Task: estimate the GGA-PBEsol result for zinc-blende GaSb (F-43m) (at 1.5 GPa).
Answer: mean lattice thermal conductivity at 300 K 32.10 W/(m K) and mean lattice thermal conductivity at 300 K with a single isotope of each element 33.07 W/(m K)
In experiments on GaSb (zincblende, F-43m) at ambient pressure, the thermal conductivity is 0.32 W/(cm K) (single crystal, 300 K).

Q: What does GGA-PBEsol give for SnMn₂Se₄ (Cmmm) (remark: without LO-TO splitting)?
A: The top optical phonon is 223 cm-1.

Task: estimate the vdW-DF-cx result for MgLa3Y2 (P4/mmm).
Answer: density of states within about 0.2 eV of the Fermi level 1.425 states/eV per atom

Task: estimate the r²SCAN result for TaPt3 (Pm-3m) (on the lattice of TaRu3).
Answer: phonon-limited resistivity at 300 K 45.9 μΩ cm

Task: estimate the GGA-PBEsol result for AuRb₂CsC₄N₄ (Cc) (remark: doubtful: the cell isn't fully relaxed).
Answer: calculated band gap 4.24 eV

Q: What does r²SCAN give for Rb2KTlI4 (P2/m) (remark: without LO-TO splitting)?
A: The top optical phonon is 108 cm-1.

Task: estimate the DFT-LDA result for MnTeF (P3m1) (remark: not the ground state).
Answer: calculated band gap 0.00 eV

Q: What does r²SCAN give for NaBC (P6̄m2)?
A: The hole mass (harmonic mean over directions) is 0.365 m_e.

Q: What does HSE12 give for Hg₃MgS₄ (P4̄3m)?
A: The calculated band gap is 1.67 eV.

Q: What does r2SCAN+D4 give for Cd₂NaRbP₂ (P4mm)?
A: The mean electron mass is 0.12 m_e.

Task: estimate the HSE result for Hf6VMoSi4 (C2/m).
Answer: energy of formation -0.47 eV/atom

Q: What does HSE give for SnMgPb₂Te₄ (P4mm)?
A: The calculated smallest direct gap is 0.621 eV and the hole mass (harmonic mean over directions) is 0.078 m_e.

Task: estimate the PET-OMAD-S (machine-learned potential) result for Mo2GaC (P-6m2).
Answer: bulk modulus 213 GPa

Q: What does PET-OMat-S (machine-learned potential) give for Mg₂SiO₄ (P3̄m1) (+1.2% uniaxial strain along [11-20])?
A: The volume is 10.8 Å³/atom.
When unstrained Mg2SiO4 (Pnma) is measured, the volume is 10.37 Å³/atom (295 K, diffraction).

Task: estimate the GGA-PBEsol result for AuAl6Si2 (P-62m).
Answer: volume 16.6 Å³/atom

Q: What does CHGNet 0.3.0 (machine-learned potential) give for SnGe₄ (R3m) (at 3 GPa) (remark: doubtful: it relaxed to a cell whose proportions differ from the given one's by over 8%)?
A: The lowest optical phonon at the zone centre (negative if imaginary) is -25.85 cm⁻¹.

Q: What does DD-r2SCANH give for ScAgGeS₄ (I4̄) (on the lattice of AgAlGeS4)?
A: The calculated smallest direct gap is 3.189 eV.

Q: What does MACE-MPA-0+D3(BJ) (machine-learned potential) give for Sb₃PS₂Se₄ (Cm)?
A: The highest zone-centre vibration of the computed cell is 365.4 cm⁻¹.

Q: What does MACE-MPA-0 (machine-learned potential) give for IrMo₃Nb₄ (Pmmm)?
A: The lowest optical phonon at the zone centre (negative if imaginary) is 80.29 cm⁻¹.

Task: estimate the PET-OMat-S (machine-learned potential) result for Mo₄NbTa (P3̄m1) (remark: without LO-TO splitting).
Answer: top optical phonon 249 cm-1

Task: estimate the r²SCAN result for SnCuAg₂ (Imm2).
Answer: electron-phonon coupling constant λ 0.375 and electrons' mean free path at 300 K 12.82 nm

Task: estimate the MACE-MPA-0 (machine-learned potential) result for GaHf₂O (R3m) (on the lattice of Ti2GaO).
Answer: lowest optical phonon at the zone centre (negative if imaginary) 125.7 cm⁻¹

Task: estimate the GGA-PBEsol result for Ir₅Re (Cmmm) (+1.5% biaxial strain in the (001) plane).
Answer: density of states within about 0.2 eV of the Fermi level 0.789 states/eV per atom, energy relative to the unstrained cell 12.95 meV/atom and mean in-plane stress, positive in tension 9.612 GPa

Q: What does r²SCAN give for ZnMgO₂ (P4̄m2) (-2% biaxial strain in the (001) plane)?
A: The lattice constant a is 3.165 Å, the lattice constant c is 9.331 Å, the density is 4.322 g/cm³, the mean distance to the nearest neighbour is 1.961 Å, the shortest distance from O to its first shell of neighbours is 1.953 Å and the longest distance from O to its first shell of neighbours is 1.976 Å.

Q: What does HSE give for CuTa₄ (Fmmm)?
A: The lowest optical phonon at the zone centre (negative if imaginary) is 39.60 cm⁻¹.

Task: estimate the HSE result for SnTi₂ (P6̄2m).
Answer: energy of formation -0.18 eV/atom

Task: estimate the GGA-PBEsol result for cubic perovskite SnCaO₃ (Pm3̄m).
Answer: lowest optical phonon at the zone centre (negative if imaginary) -140.7 cm⁻¹

Task: estimate the HSE06+BSE result for LuLiSiCO₆ (R3) (remark: doubtful).
Answer: binding energy of the lowest direct exciton 1.784 eV, energy of the lowest bright exciton 5.094 eV and refractive index at 589 nm with excitons 1.845

Task: estimate the r²SCAN result for rhombohedral TiBaO₃ (R3m) (-0.8% biaxial strain in the (11-20) plane) (remark: without LO-TO splitting).
Answer: top optical phonon 533 cm-1
In the lab, unstrained TiBaO3 (R3m) shows a highest zone-centre phonon of 522 cm⁻¹ (single crystal, Raman scattering).

Task: estimate the GGA-PBEsol result for SnInPd (P6₃mc).
Answer: density of states within about 0.2 eV of the Fermi level 0.365 states/eV per atom, shear modulus (Hill average) 18.56 GPa, Young's modulus (Hill average) 51.48 GPa, elastic constant C11 96.76 GPa, elastic constant C12 75.13 GPa and elastic constant C13 61.52 GPa

Q: What does HSE give for Au₂Ba (P6/mmm) (remark: without LO-TO splitting)?
A: The top optical phonon is 103 cm-1.

Q: What does DFT-LDA give for cubic Laves phase Cr₂Ti (remark: without LO-TO splitting)?
A: The top optical phonon is 443 cm-1.